Calculated properties

wurtzite InP [P6$_{3}$mc] was studied in GFN1-xTB (tight binding), where its G$_{VRH}$ equals 25.04 GPa, its aggregate Young's modulus Y (VRH) equals 66.88 GPa, its second-order elastic constant C$_{11}$ equals 102.2 GPa, its second-order elastic constant C$_{12}$ equals 53.12 GPa, its second-order elastic constant C$_{13}$ equals 43.17 GPa and its second-order elastic constant C$_{33}$ equals 126.6 GPa. Experimentally, InP (F-43m) has a shear modulus of 34.3 GPa (isotropic average of measured elastic constants) and a Young's modulus of 95 GPa (polycrystal).
Within PBE+U, Sr4Ni6MoO16 [Fmm2] is found to have a net magnetic moment μ of 0.00 Bohr magnetons per atom.
ordered In$_{0.5}$Al$_{0.5}$P$_{0.75}$As$_{0.25}$ [Amm2] (on the lattice of Ga2Al2P3As) was studied in PBEsol, where its electron effective mass m* equals 0.29 m_0.
NiSi2 [Fm-3m] was studied in PW91, where its DOS within ~0.2 eV of E$_{F}$ equals 0.304 states/eV per atom and its average Fermi velocity equals 6.903 10⁵ m/s.
ordered ZnGa$_{0.5}$In$_{1.5}$O$_{4}$ [R$\bar{3}$m] (-2.4% biaxial strain in the (0001) plane) was studied in PET-OMat-S (machine-learned potential), where its strain energy per atom equals 12.75 meV per atom and its average in-plane stress (tensile positive) equals -6.939 GPa.
Within r2SCAN, R-phase BiFeO$_{3}$ (at 20 GPa) is found to have a highest spin magnetic moment among all atomic sites of 3.889 Bohr magnetons. As measured, BiFeO3 (R3c) has an ordered moment of 3.9 μB (for Fe, give or take 0.2, including the spin that spreads onto neighbouring oxygen, at 5 K, by inelastic neutron scattering, on a single crystal).
Within revPBE, CuS$_{2}$ [Pnnm] (+1% uniaxial strain along [100]) is found to have a DOS within ~0.2 eV of E$_{F}$ of 0.470 states/eV per atom, a strain energy per atom of 0.469 meV per atom and a uniaxial stress (tension positive) of 0.866 GPa.
Within PBE, Li$_{2}$ZrWO$_{6}$ [R3] (-4.5% biaxial strain in the (0001) plane) is found to have an average volume per atom of 10.4 Å3/atom.
SnSi2O6 [C222] (+2.4% uniaxial strain along [010], other dimensions held) was studied in HSE06@PBE, where its calculated bandgap energy equals 5.04 eV.
ordered In$_{0.5}$Ga$_{0.5}$AlO$_{3}$ [R3] was studied in PBE, where its average volume per atom equals 10.1 Å3/atom.
NaSb$_{3}$O$_{9}$ [P6/mmm] (-1% biaxial strain in the (0001) plane) was studied in PBE (remark: doubtful), where its DOS within ~0.4 eV of E$_{F}$ equals 0.513 states/eV per atom.
ordered Mg$_{0.5}$Cd$_{0.5}$S [R$\bar{3}$m] (-2.4% uniaxial strain along [11-20], other dimensions held) was studied in HSE06@PBE, where its calculated direct band gap equals 2.580 eV.